DFT results

Calculations on FeB2O4 in C2/c with PBEsol (remark: not the ground state) yield a cell volume per atom of 7.9 A^3/atom.

Calculations on ScPdAg in I4mm with LDA yield a mean density of states in a window of roughly ±0.2 eV centred on E_F of 0.596 states/eV per atom and a mean Fermi velocity ⟨v_F⟩ of 4.224 10⁵ m/s.

Experiment gives N2 (Pa-3) an optical gap of 8.5 eV (film, 6 K, VUV absorption). With DD-PBE0, we obtain for N in P6_3/mmc, hexagonal (pressurized to 1.5 GPa) a calculated lowest direct band-gap energy E_dir of 13.48 eV.

With BEEF-vdW, we obtain for ordered W0.5Mo2.5Pt in P-4m2, tetragonal a cell volume per atom of 15.9 A^3/atom.

With PBEsol, we obtain for Al2PdV in P4/mmm, tetragonal a direction-averaged resistivity scaling figure of merit (ρ_0λ) of 11.52 10⁻¹⁶ Ω m², a ρλ figure of merit for basal-plane transport of 12.45 10⁻¹⁶ Ω m², a ρ_0λ along c of 10.03 10⁻¹⁶ Ω m², an isotropic Poisson ratio (VRH) of 0.311, a longitudinal sound velocity v_l (polycrystalline) of 6.334 km s⁻¹ and a S-wave velocity of the polycrystalline material of 3.316 km s⁻¹.

With PBEsol, we obtain for PdRb2H6 in Fm-3m, cubic a formation enthalpy of -0.28 eV per atom.

With MACE-MPA-0 (machine-learned potential), we obtain for Mg2WCu3 in P4/mmm a VRH shear modulus G of 45.54 GPa, an E_VRH of 120.5 GPa, a C11 of 196.5 GPa, a C12 of 62.35 GPa, a C13 of 98.85 GPa and a C33 of 121.9 GPa.

With GFN1-xTB (tight binding), we obtain for VTi3C2N2 in Cmmm, orthorhombic a cell volume per atom of 8.9 A^3/atom.

Experiment gives unstrained NbLiO3 (R3c) a smallest direct gap of 3.9 eV (single crystal, 298 K, direct transition). With HSE06, we obtain for ferroelectric NbLiO3 (-1.2% axial strain in the [0001] direction) a calculated lowest direct band-gap energy E_dir of 5.128 eV.

Calculations on MoCs2F5 in P4/mmm, tetragonal with HSE06 (remark: not the ground state; without LO-TO splitting) yield a top zone-centre optical mode of 507 cm-1.

Calculations on LiCa2La3Co3Cu3 in C2 with PBEsol yield a longitudinal sound velocity v_l (polycrystalline) of 3.568 km s⁻¹, a S-wave velocity of the polycrystalline material of 1.850 km s⁻¹ and an elastic-constant Debye temperature T_D of 224.7 K.

Calculations on LaSrNO in R3m, rhombohedral with PBEsol (remark: doubtful: it relaxed to a cell whose proportions differ from the given one's by over 8%) yield a cell volume per atom of 17.7 A^3/atom.